First-principles data

Formula, Symmetry, Case, Functional, Remark, Result, measured
orthorhombic YTaIr₂Sb₂, No. 31, -, PET-MAD-S 1.6 (machine-learned potential), -, lowest q = 0 optical phonon frequency ν_opt (minus sign if imaginary) 58.69 cm^-1, -
Cd2Mg4S5Se, P3m1, -, r2SCAN, -, cell volume per atom 24.1 Å³ per atom, -
tetragonal CoPt₅, No. 123, -, PBEsol, -, density 19.98 g/cm³; ⟨d_NN⟩ 2.664 Å; cell length a 2.727 Å; c lattice constant 11.56 Å; mean bond length between the Pt site and its 12 nearest neighbours 2.744 Å, -
tetragonal TiNiFe₂Ir₂Al₂, No. 115, -, SevenNet-l3i5 (machine-learned potential), not the ground state, isotropic shear modulus μ (Hill approximation) 80.05 GPa; isotropic Young's modulus in the Voigt–Reuss–Hill (VRH) scheme 215.1 GPa; stiffness matrix element C11 364.0 GPa; stiffness matrix element C12 128.3 GPa; stiffness matrix element C13 195.4 GPa; stiffness matrix element C33 295.6 GPa, -
beta-Sn, -, uniaxial strain ε = +1.2% along [001], PBEsol+D3, -, mean density of states in a window of roughly ±0.2 eV centred on E_F 0.485 states/eV per atom; Fermi velocity averaged over the Fermi surface 12.36 10⁵ m/s, -
triclinic Mg₄ZrTiO₈, No. 2, -, MACE-MPA-0 (machine-learned potential), -, formation energy from the elements -2.99 eV atom⁻¹, -
triclinic SbAsTe₃, No. 1, -, PET-OMat-S+D3(BJ) (machine-learned potential), -, cell volume per atom 30.7 Å³ per atom, -
trigonal VNb₂CN₂, No. 164, using the TaNb₂CN₂ cell parameters, AM05, -, magnetic moment per atom 0.21 μB/atom, -
C6H4ClNO, P21, +2% biaxial strain in the (100) plane, r2SCAN+D3(BJ), doubtful, harmonic average of the effective mass of holes over crystal directions 3.594 m_e, -
tetragonal Pt₆AlIn, No. 123, "67% unlike-species pairs, P4/mmm ordering", AM05, doubtful: it includes the strain energy of another functional's geometry, total energy with respect to the Fm3̄m-ordered phase -12.42 meV atom⁻¹, -
rhombohedral Pb₄SnSe₅, No. 166, under 3 GPa pressure, HSE06, -, cell length a 4.261 Å; c lattice constant 52.28 Å; density 8.135 g/cm³; ⟨d_NN⟩ 3.007 Å; min. Sn–1NN distance 2.967 Å; maximum first-shell bond length around tin 2.967 Å, -
orthorhombic Co₂PtSiGe, No. 38, under 6 GPa pressure, PBEsol, -, cell volume per atom 13.4 Å³ per atom, -
tetragonal HfTiCo₂Ge₄, No. 99, -, LDA, -, mean density of states in a window of roughly ±0.2 eV centred on E_F 0.574 states/eV per atom, -
orthorhombic Al₂B₅N₄As₃, No. 44, using the Al₂B₅N₄P₃ cell parameters, r2SCAN, -, mean density of states in a window of roughly ±0.4 eV centred on E_F 0.170 states/eV per atom, -
orthorhombic TiHfCr, No. 74, -, MACE-MPA-0 (machine-learned potential), -, cell volume per atom 16.7 Å³ per atom, -
Li2Ta2SeTe3, P3m1, -, r2SCAN0, -, computed bandgap energy 1.67 eV, -
In4GaP5, I-4, -, HISS, -, electron effective mass 0.11 m_e, -
orthorhombic CTe₂, No. 60, (001)-plane biaxial strain: -1.6%, r2SCAN+D3(BJ), -, cell volume per atom 34.2 Å³ per atom, -
CoPt2Pd5, I4/mmm, spins ferromagnetic, PBEsol, -, cell volume per atom 14.2 Å³ per atom, -
orthorhombic Ti₃SnO₈, No. 71, -, r2SCAN, -, density 4.984 g/cm³; ⟨d_NN⟩ 1.962 Å; cell length a 6.032 Å; lattice parameter b 6.564 Å; c lattice constant 6.568 Å; mean bond length between the Sn site and its 6 nearest neighbours 2.047 Å, -
monoclinic Mg₂GeO₄, No. 12, -, CAM-B3LYP, -, photon energy at which the absorption coefficient reaches 10 μm⁻¹ 8.968 eV; R(589 nm) 5.701 %; refractive index at 589 nm 1.627; absorption index k at 589 nm 0.000; refractive index at 193 nm 1.730; absorption index k at 193 nm 0.000, "Mg2GeO4 (Fd-3m): refractive index = 1.769 (powder, at 589 nm, grain immersion in white light)"
cubic Ca₆HfS₈, No. 225, uniaxial strain ε = -1.5% along [111], SOGGA11-X, -, computed bandgap energy 5.04 eV, -
tetragonal Mn₃N₂, No. 139, uniaxial strain ε = -1.5% along [001], PBEsol, not the ground state, average transverse strain 0.425 %, -
InGa7Se5S3, P3m1, at 1.5 GPa, rev-vdW-DF2, -, harmonic average of the effective mass of holes over crystal directions 0.230 m_e, -